DFT results

PBE+U run on EuAl2GeSn (Pnma, #62) finished: cell length a = 10.21 Å, unit cell dimension b = 4.401 Å, c = 11.32 Å
DFT-PBEsol run on Sn2NiPdAg4 (Pm, #6), +1% biaxial strain in the (001) plane finished: cell length a = 5.092 Å, unit cell dimension b = 4.629 Å, c = 5.683 Å, D_calc = 10.34 g/cc, mean NN distance = 2.773 Å, minimum first-shell distance around Sn = 2.722 Å
DFT-PBE run on TaNb3Co8 (R3m), +0.8% uniaxial strain along [0001] finished: cell length a = 4.742 Å, c = 23.46 Å, D_calc = 10.15 g/cc, mean NN distance = 2.501 Å, minimum first-shell distance around Co = 2.359 Å, distance from cobalt to the furthest atom in its first coordination sphere = 2.392 Å
DFT-PBEsol run on AlGa3As4 (Cm, #8), +3% uniaxial strain along [001] finished: cell length a = 13.32 Å, unit cell dimension b = 7.977 Å, c = 9.871 Å, D_calc = 4.775 g/cc, mean NN distance = 2.462 Å, minimum first-shell distance around Ga = 2.461 Å
PBE+D3(BJ) run on Sb4SSeTe4 (C2/m), at 4 GPa finished: cell length a = 18.86 Å, unit cell dimension b = 4.072 Å, c = 7.046 Å, D_calc = 6.855 g/cc, mean NN distance = 2.895 Å, average of the 6 shortest interatomic distances from the Sb site = 2.911 Å
DFT-PBEsol run on CuLaOSe (P4/nmm, #129) finished: cell length a = 4.017 Å, c = 8.642 Å, D_calc = 7.084 g/cc, mean NN distance = 2.420 Å, minimum first-shell distance around Cu = 2.484 Å, distance from copper to the furthest atom in its first coordination sphere = 2.484 Å [experiment: a = 4.066, c = 8.812 Å]
DFT-PBEsol run on four-layer hexagonal RuBaO3, +1% biaxial strain in the (0001) plane finished: cell length a = 5.732 Å, c = 9.381 Å, D_calc = 7.127 g/cc, mean NN distance = 2.162 Å, minimum first-shell distance around O = 1.983 Å, distance from oxygen to the furthest atom in its first coordination sphere = 1.990 Å [experiment: unstrained RuBaO3 (4-layer polytype, P63/mmc): a = 5.732, c = 9.506 Å (synchrotron X-ray powder diffraction)]
rev-vdW-DF2 run on In2Hg3S6 (P3m1, #156), +3% uniaxial strain along [11-20] finished: cell length a = 4.113 Å, c = 18.74 Å, D_calc = 6.071 g/cc, mean NN distance = 2.546 Å, minimum first-shell distance around S = 2.478 Å, distance from sulfur to the furthest atom in its first coordination sphere = 2.773 Å
DFT-r2SCAN run on Sn2Cu5Pd (Pm, #6) finished: cell length a = 4.774 Å, unit cell dimension b = 4.386 Å, c = 5.506 Å, D_calc = 9.529 g/cc, mean NN distance = 2.630 Å, conventional unit cell angle β = 90.70 °
DFT-PBEsol run on HfCaAs2 (R-3m, #166), -1% biaxial strain in the (0001) plane finished: cell length a = 3.849 Å, c = 20.34 Å, D_calc = 7.032 g/cc, mean NN distance = 2.748 Å, minimum first-shell distance around Ca = 2.897 Å, distance from calcium to the furthest atom in its first coordination sphere = 2.897 Å
DFT-r2SCAN run on Ru3Mo2 (P-3m1, #164), at 5 GPa finished: cell length a = 2.716 Å, c = 22.33 Å, D_calc = 11.53 g/cc, mean NN distance = 2.660 Å, minimum first-shell distance around Mo = 2.685 Å, distance from molybdenum to the furthest atom in its first coordination sphere = 2.923 Å
DFT-PBEsol run on Zn4CdSe5 (R3m, #160) finished: cell length a = 4.044 Å, c = 49.87 Å, D_calc = 5.423 g/cc, mean NN distance = 2.457 Å
DFT-PBEsol run on AlInN2 (R3m), +1% biaxial strain in the (0001) plane finished: cell length a = 3.334 Å, c = 16.31 Å, D_calc = 5.388 g/cc, mean NN distance = 1.958 Å, minimum first-shell distance around In = 2.106 Å, distance from indium to the furthest atom in its first coordination sphere = 2.177 Å
DFT-r2SCAN run on InAu2 (P63/mmc, #194) finished: cell length a = 4.801 Å, c = 5.751 Å, D_calc = 14.72 g/cc, mean NN distance = 2.806 Å
DFT-PBE run on Ti3SiO8 (C2/m, #12), +1.6% biaxial strain in the (001) plane finished: cell length a = 9.182 Å, unit cell dimension b = 5.919 Å, c = 4.473 Å, D_calc = 4.093 g/cc, mean NN distance = 1.877 Å, minimum first-shell distance around Ti = 1.935 Å
DFT-PBEsol run on Si4C3Ge (P63mc, #186), -4.5% uniaxial strain along [0001] finished: cell length a = 6.605 Å, c = 5.147 Å, D_calc = 3.775 g/cc, mean NN distance = 1.938 Å, minimum first-shell distance around Si = 1.876 Å, distance from silicon to the furthest atom in its first coordination sphere = 2.009 Å
DFT-PBE run on Si2CGe (P-4m2, #115) finished: cell length a = 3.468 Å, c = 5.135 Å, D_calc = 3.786 g/cc, mean NN distance = 2.086 Å
DFT-PBE run on Nd3Co2Si3 (Cmcm) finished: cell length a = 4.141 Å, unit cell dimension b = 11.04 Å, c = 14.01 Å
PBE+U run on Pt3GdCa2As3 (I41md, #109) finished: cell length a = 4.205 Å, c = 44.44 Å
DFT-PBEsol run on Pt2GeSi (Pmn21, #31), at 10 GPa finished: cell length a = 3.580 Å, unit cell dimension b = 5.610 Å, c = 5.902 Å, D_calc = 13.75 g/cc, mean NN distance = 2.443 Å, minimum first-shell distance around Si = 2.409 Å
PBE+U run on VPbB3O7 (Cmme, #67) finished: cell length a = 8.217 Å, unit cell dimension b = 12.08 Å, c = 4.679 Å
DFT-PBEsol run on fluorite PrO2 (Fm-3m, #225), at 4 GPa finished: cell length a = 5.320 Å, D_calc = 7.627 g/cc, mean NN distance = 2.304 Å, minimum first-shell distance around Pr = 2.304 Å, distance from praseodymium to the furthest atom in its first coordination sphere = 2.304 Å, volume change = -2.032 % [experiment: PrO2 (fluorite type (C1), Fm-3m) at ambient pressure: a = 5.39 Å]
DFT-PBEsol run on Al4P2AsSb (Pmm2) finished: cell length a = 4.025 Å, unit cell dimension b = 8.061 Å, c = 5.682 Å, D_calc = 3.301 g/cc, mean NN distance = 2.434 Å, minimum first-shell distance around Al = 2.405 Å
DFT-PBEsol run on MnO2 (Pa-3), spins ferromagnetic finished: cell length a = 4.671 Å, D_calc = 5.666 g/cc, mean NN distance = 1.909 Å [experiment: MnO2 (pyrolusite, P42/mnm): density 5.08 g/cm³]